Simulation summary

[r2SCAN] FeCo2Ga (space group Cmmm), +3% biaxial strain in the (001) plane: near-Fermi-level density of states (DOS, window half-width ≈ 0.2 eV) = 0.384 states/eV per atom, spin polarization near the Fermi level = -8.38 %, largest local spin magnetic moment μ_spin = 3.014 μ_B, energy difference ΔE with respect to the unstrained lattice = 16.24 meV per atom, average in-plane normal stress (+ tensile, − compressive) = 7.712 GPa
[PBE+D3(BJ)] ordered AlTe0.25Se0.5S0.25 (space group P3m1), +1.6% uniaxial strain along [1-100]: harmonic mean of the directional hole effective masses = 0.312 m_0, energy difference ΔE with respect to the unstrained lattice = 1.630 meV per atom, σ (uniaxial, tension positive) = 1.310 GPa
[MACE-MPA-0 (machine-learned potential)] Ru2PtNiGe4 (space group Pm): Hill-averaged shear modulus GH = 51.52 GPa, polycrystalline Young's modulus (Hill) = 136.8 GPa
[PBEsol] ordered SnSi1.5Ge0.5C2 (space group Cm), +3% biaxial strain in the (001) plane (remark: doubtful: the k-mesh, or the interpolation on it, may be too coarse): near-Fermi-level density of states (DOS, window half-width ≈ 0.2 eV) = 0.102 states/eV per atom
[GW (G0W0 from PBE)] Al2CO (space group P-6m2), at 9 GPa: calculated Eg = 3.6 eV
[r2SCAN] Rb2BiNbO6 (space group Fm-3m): Hill-averaged shear modulus GH = 107.0 GPa, polycrystalline Young's modulus (Hill) = 258.8 GPa, single-crystal elastic constant C11 = 325.3 GPa, single-crystal elastic constant C12 = 60.32 GPa, single-crystal elastic constant C44 = 92.69 GPa, isotropic Poisson ratio (VRH) = 0.210
[vdW-DF-cx] GaB3N3P (space group Pmm2): harmonic mean of the directional hole effective masses = 0.476 m_0
[MACE-MPA-0 (machine-learned potential)] orthorhombic lanthanum scandate (space group Pnma), +2.4% biaxial strain in the (001) plane: average volume per atom = 14 Å³ per atom; vs experiment: unstrained LaScO3 (Pnma): volume = 13.31 Å³/atom (diffraction)
[PBE+D3(BJ)] ordered WS1.5Se0.5 (space group P3m1), +1% biaxial strain in the (0001) plane, other dimensions held (remark: doubtful): εs = 12
[PET-OMat-S (machine-learned potential)] ordered Ga0.2Al0.8As (space group R3m) (remark: without LO-TO splitting): ω_max(Γ) = 375 1/cm
[PET-OMat-S (machine-learned potential)] TaNb3Mo2C3 (space group P3m1): single-crystal elastic constant C44 = 78.11 GPa, isotropic Poisson ratio (VRH) = 0.306, polycrystalline longitudinal sound velocity = 6.301 km s⁻¹, polycrystalline transverse sound velocity = 3.332 km s⁻¹, Debye characteristic temperature from elastic data = 463.9 K
[WC] ordered Zr0.5Ti1.5VN3 (space group Pmm2): near-Fermi-level density of states (DOS, window half-width ≈ 0.4 eV) = 0.576 states/eV per atom
[rev-vdW-DF2] ordered GeS0.25Se0.75 (space group Pm), -2.4% biaxial strain in the (001) plane (remark: doubtful: the gap is so narrow that the bands may be inverted): me* = 0.22 m_0
[MACE-MPA-0 (machine-learned potential)] LiAlTaP3 (space group Ama2), +4.5% shear strain between [001] and [010]: energy difference ΔE with respect to the unstrained lattice = 1.630 meV per atom, shear stress τ = 0.583 GPa
[PET-OMat-S (machine-learned potential)] Ta5Al2C3 (space group R-3m): Hill-averaged shear modulus GH = 124.5 GPa, polycrystalline Young's modulus (Hill) = 310.6 GPa, single-crystal elastic constant C11 = 354.7 GPa, single-crystal elastic constant C12 = 111.8 GPa, single-crystal elastic constant C13 = 145.0 GPa, single-crystal elastic constant C33 = 329.4 GPa
[SevenNet-l3i5 (machine-learned potential)] ordered InP0.5Sb0.5 (space group R3m), -2.4% uniaxial strain along [1-100]: average volume per atom = 31 Å³ per atom
[PBE] L12 trinickel silicide, on the lattice of Ni3Ge (remark: without LO-TO splitting): ω_max(Γ) = 276 1/cm
[revPBE] CaLaTi2O6 (space group Fm-3m): average volume per atom = 12 Å³ per atom
[Tersoff (force field)] zinc-blende GaN (space group F-43m), -2.4% biaxial strain in the (110) plane: lowest optical phonon frequency at Γ (imaginary shown as negative) = 813.2 1/cm
[PBE] ordered Hf0.4Zr0.2Ti0.4N (space group Cm): average volume per atom = 11 Å³ per atom
[PBE] ordered Si0.5Ge0.5 (space group P-3m1), +4.5% biaxial strain in the (0001) plane (remark: without LO-TO splitting): ω_max(Γ) = 408 1/cm; vs experiment: Si0.5Ge0.5 (diamond-type random alloy, Fd-3m): highest zone-centre phonon = 490 cm⁻¹ (film, 300 K, Raman scattering)
[PBE0@PBE] Ga2AlPAs2 (space group I-4m2), +0.75% uniaxial strain along [100]: calculated Eg = 2.7 eV
[MACE-MPA-0+D3(BJ) (machine-learned potential)] ordered Hf0.5Zr0.5S2 (space group P-3m1), -1.5% uniaxial strain along [1-100]: energy difference ΔE with respect to the unstrained lattice = 2.249 meV per atom, σ (uniaxial, tension positive) = -2.195 GPa
[PET-OMat-S (machine-learned potential)] LaYSc8Ga2N12 (space group C2/m): lowest optical phonon frequency at Γ (imaginary shown as negative) = -233.2 1/cm